- SnGe7 (R3): HSE06 calculated band gap 0.00 eV [measured: SnGe7 (alloy, Fd-3m): band gap 0.46 eV (film, 295 K, photoluminescence peak)]
- tetragonal MoRuAu intermetallic (#107): HSE06 calculated band gap 0.00 eV
- tetragonal Co4Zn intermetallic (#87), at 4 GPa: GGA-PBEsol calculated band gap 0.00 eV
- monoclinic ordered PbS0.8Se0.2 (#12): AM05 calculated band gap 0.27 eV
- monoclinic mercury lead bromide HgPb2Br4 (#12): DD-RSH-CAM calculated band gap 2.59 eV
- TaIr7 (Fm-3m): HSE06 calculated band gap 0.00 eV
- CrB-type zirconium monosilicide, +1.2% strain applied along the [010] axis: HISS calculated band gap 0.00 eV [measured: unstrained ZrSi (phase not stated): band gap 0 eV (metallic, no gap)]
- LiNaO (P4/nmm): HSE06 calculated band gap 3.58 eV
- tetragonal Zn2OS (#122), -3.6% biaxial strain parallel to (100), zero out-of-plane strain: HSE06 calculated band gap 2.82 eV [measured: ZnO0.5S0.5 (alloy): band gap 2.6 eV (films by pulsed laser deposition and ALD)]
- rhombohedral ordered Ge0.625Sn0.375 (#160): GGA-PBEsol calculated band gap 0.00 eV
- monoclinic ZrSSe (#11), (100) in-plane biaxial strain of +0.75%: HSE06+D3 calculated band gap 1.43 eV [measured: unstrained ZrSSe (alloy, P-3m1): band gap 1.32 eV (optical absorption)]
- tetragonal copper titanium telluride Cu4TiTe4 (#121): HSE06 calculated band gap 1.57 eV
- tetragonal ordered Cd0.2Zn0.8O (#139): r2SCAN+D3(BJ) calculated band gap 0.50 eV
- monoclinic aluminum selenide AlSe2 (#12): HSE06+D3(BJ) calculated band gap 1.41 eV
- rhombohedral magnesium cadmium calcium oxide MgCdCa2O4 (#160): HSE06 calculated band gap 2.95 eV
- trigonal lanthanum zirconium nitride La3Zr2N4 (#164): GGA-PBEsol calculated band gap 0.00 eV